Computed values

| crystal | symmetry | case | method | remark | result | expt. |
|---|---|---|---|---|---|---|
| monoclinic CoGe | C2/m | -1.2% biaxial strain in the (001) plane | PBEsol | - | atomic volume 12.6 Å^3/atom | - |
| trigonal Al2CS | P3m1 | lattice parameters set to Ga2CS values | PBE0 | - | calculated Eg 3.25 eV | - |
| hexagonal WC | P-6m2 | - | PBEsol | without LO-TO splitting | top zone-centre optical mode 620 cm-1 | - |
| orthorhombic CsGeI2Br | Pmmm | at 1 GPa | PBE | - | unit-cell parameter a 4.374 Å; b 5.465 Å; c 8.055 Å; volumetric mass density 4.651 g/cm^3; mean nearest-neighbour (NN) spacing 3.105 Å; shortest I–neighbor distance in the first coordination shell 3.031 Å | - |
| hexagonal LuZn4FeO7 | P6_3/mmc | - | PBE+U | - | atomic volume 12.5 Å^3/atom | - |
| orthorhombic MgPbS2 | Pmmn | under uniaxial strain of -1% in the [100] direction | PBEsol | - | calculated lowest direct band-gap energy E_dir 1.391 eV | - |
| Zn2STe | P3m1 | -0.75% biaxial strain in the (11-20) plane | PBEsol | - | strain energy Es 1.045 meV per atom; direction-averaged in-plane stress σip (positive for tension) -0.845 GPa | - |
| orthorhombic Cd2MgZnS2Se2 | Fmm2 | - | PBE | - | unit-cell parameter a 8.294 Å; b 8.362 Å; c 11.78 Å; volumetric mass density 4.364 g/cm^3; mean nearest-neighbour (NN) spacing 2.474 Å; shortest Se–neighbor distance in the first coordination shell 2.485 Å | - |
| fct iron platinum | - | - | WC | - | magnetic moment per atom 1.60 μB/atom | net moment = 1.7 μB/atom |
| cubic Ni2AgSn | Fm-3m | biaxial ε∥ = +2.4%, (111) plane | optB88-vdW | - | calculated Eg 0.00 eV | - |
| orthorhombic CoPdF4 | Cmmm | - | PBE | - | volumetric mass density 5.069 g/cm^3; mean nearest-neighbour (NN) spacing 2.040 Å; unit-cell parameter a 6.982 Å; b 7.031 Å; c 3.221 Å; Pd-site bond length averaged over the 6 nearest neighbours 2.221 Å | - |
| ZrPtS2Se2 | - | two-dimensional (2D) nanosheet, both in-plane lattice constants changed by +1.5% | HSE06@PBE | doubtful | CBM depth below vacuum 4.66 eV | - |
| rhombohedral nickelous oxide | R-3m | +2.4% strain along the [0001] axis, no transverse cell relaxation | PBEsol | - | largest local spin magnetic moment μ_spin 1.278 μB; strain energy Es 4.181 meV per atom; uniaxial stress (+ tensile, − compressive) 6.720 GPa | unstrained NiO (rhombohedral, R-3m): ordered moment = 2 μB (for Ni, neutron diffraction) |
| MgZnSe2 | P3m1 | - | PBEsol+U | - | low-frequency dielectric constant 8.7 | - |
| trigonal ordered Zn0.875Hg0.125S | P3m1 | - | GLLB-SC | - | electron band mass 0.19 m_e | - |
| trigonal EuCd2P2 | P-3m1 | at 6 GPa | PBEsol | doubtful | N(E) within ~0.2 eV of EF 0.228 states/eV per atom; spin polarization near EF 92.23 % | - |
| zinc blende magnesium selenide | - | - | PBE0 | - | calculated Eg 4.31 eV | band gap = 4.05 eV (zinc blende, 300 K) |
| monoclinic ordered Ga0.5Al1.5O3 | Cm | - | PBEsol | doubtful: it includes the strain energy of another functional's geometry | formation enthalpy -2.80 eV/atom | - |
| Sr2MnO4 | I4/mmm | -1% uniaxial strain along [110] | PET-OMat-S (machine-learned potential) | - | atomic volume 13.3 Å^3/atom | unstrained Sr2MnO4 (I4/mmm): volume = 12.80 Å³/atom (diffraction) |
| CdSn5O6 | - | sheet | PBEsol | doubtful | IP 4.85 eV | - |
| cubic La2O3 | Ia-3 | - | PBE | - | atomic volume 18.5 Å^3/atom | volume = 18.62 Å³/atom (diffraction) |
| nickelous chloride | - | two-dimensional (2D) nanosheet | PET-OMat-S (machine-learned potential) | - | lowest ω_opt(Γ) (< 0 if imaginary) 157.9 cm-1 | - |
| hexagonal TiSSe | P6_3mc | - | PBEsol | doubtful: it includes the strain energy of another functional's geometry | formation enthalpy -1.19 eV/atom | - |
| rhombohedral CdHfBr6 | R3 | - | PET-OMAD-S+D3(BJ) (machine-learned potential) | - | formation enthalpy -1.43 eV/atom | - |